DFT results

formula	space group	system	functional	average volume per atom [Å^3/atom]	experiment
MoF3	Pm-3m	-	DFT (r2SCAN)	17.3	volume = 14.81 Å³/atom (diffraction)
Y3Pd2Al7	R-3m	+1% uniaxial strain along [0001]	DFT (r2SCAN)	18.9	-
TlBiTe	Pnma	-	DFT (PBEsol)	33.8	-
LaBi2O4Cl	P4/mmm, #123	-	DFT (PBEsol)	17.4	-
SrZrIrAl	F-43m, #216	-	MACE-MPA-0 (machine-learned potential)	19.4	-
Ni2In	Pnma, #62	-	DFT (PBEsol)	13.3	Ni2In (P63/mmc): volume = 12.97 Å³/atom (diffraction)
La6GdSe8	Fm-3m	-	DFT (PBEsol)	28.7	-
Ta11Mn	Cmmm	-	DFT (r2SCAN)	17.5	-
TlHF2	R-3m	-	LC-ωPBE	20.5	-
Sb2Se2Te	R-3m, #166	[11-20] axis strained uniaxially by +2%	rVV10	30.2	unstrained Sb2Se2Te (R3m): volume = 28.79 Å³/atom (diffraction)
MgHgTe2	Pmn2_1, #31	-	DFT (r2SCAN)	34.6	-
Mn5Fe3	Cmmm, #65	-	MACE-MPA-0 (machine-learned potential)	10.8	-